Calculations on cubic perovskite magnesium titanate with MACE-MPA-0 (machine-learned potential) (remark: without LO-TO splitting) yield a highest Γ-point phonon frequency of 615 cm⁻¹. In experiments on MgTiO3 (R-3), the highest zone-centre phonon is 714 cm⁻¹ (powder, 293 K, Raman spectroscopy). Calculations on YAl₇N₈ (Cmmm) with SevenNet-0 (machine-learned potential) yield a modulus of rigidity (Hill average) of 145.9 GPa and a VRH-averaged elastic modulus E of 371.0 GPa.